Simulation summary

| crystal | symmetry | system | theory | remark | result | expt. |
|---|---|---|---|---|---|---|
| KAlGeO4 | I-4 | - | PBEsol+D3(BJ) | - | atomic volume 15.7 Å3/atom | - |
| MgZnCd2Te4 | Cm | - | PET-MAD-S 1.6+D3(BJ) (machine-learned potential) | - | polycrystalline transverse sound velocity 1.693 km s⁻¹; Debye temperature derived from elastic moduli 177.5 K | - |
| ZrTa2Al4 | I4/mmm | - | rev-vdW-DF2 | - | atomic volume 17.6 Å3/atom | - |
| rock-salt GaN | Fm3̄m | - | r2SCAN meta-GGA | - | lattice parameter a 4.225 Å; density 7.376 g/cc; nearest-neighbor distance averaged over all atoms 2.112 Å; shortest N–neighbor distance in the first coordination shell 2.112 Å; distance from N to its farthest first-shell neighbor 2.112 Å | GaN (P63mc): density 6.087 g/cm³ |
| Cs2KLa3Te6 | C2/m | - | HSE06 hybrid DFT | - | computed energy gap 2.28 eV | - |
| Rb₂RuO₂Cl₄ | I4/mmm | - | DFT-LDA | - | frequency of the lowest Γ-point optical mode (negative values denote imaginary frequencies) -110.4 cm^-1 | - |
| HfTaNb | Imma | - | GGA-PBEsol | - | frequency of the lowest Γ-point optical mode (negative values denote imaginary frequencies) 73.46 cm^-1 | - |
| Hf₃VN₄ | P6̄m2 | - | HSE06 hybrid DFT | - | formation energy from the elements -1.46 eV per atom | - |
| RuCu2Al3 | P4/mmm | - | r2SCAN meta-GGA | - | basal-plane resistivity due to electron-phonon scattering at room temperature 6.118 μΩ cm; ρ_c (phonon-limited, 300 K) 8.830 μΩ cm; EPC constant λ 0.181; mean free path of electrons at room temperature 26.01 nm | - |
| wurtzite BP | - | +0.75% biaxial strain in the (11-20) plane | WC | without LO-TO splitting | highest phonon wavenumber at q = 0 (without LO–TO splitting) 813 cm^-1 | unstrained BP (zinc blende, F-43m): highest zone-centre phonon 794 cm⁻¹ (300 K, Raman scattering) |
| 2H-AlN | - | - | HSE06 hybrid DFT | - | computed energy gap 5.65 eV | band gap 6.2 eV (wurtzite, 298 K) |
| BaLaNi2Sb2 | P-3m1 | - | r2SCAN meta-GGA | - | frequency of the lowest Γ-point optical mode (negative values denote imaginary frequencies) 67.52 cm^-1 | - |
| MgY3O | Pm-3m | - | HISS | - | atomic volume 22.6 Å3/atom | - |
| ordered Mg₀.₂₅Cd₀.₇₅S | R3m | -1.5% biaxial strain in the (10-10) plane | HISS | - | frequency of the lowest Γ-point optical mode (negative values denote imaginary frequencies) 35.63 cm^-1 | - |
| TiV₂Mn | Immm | - | r2SCAN+rVV10 | - | average DOS within approximately ±0.4 eV of the Fermi level 0.969 states/eV per atom | - |
| ordered SnS₀.₂₅Se₀.₅Te₀.₂₅ | R3m | - | GGA-PBEsol | - | atomic volume 26.7 Å3/atom | - |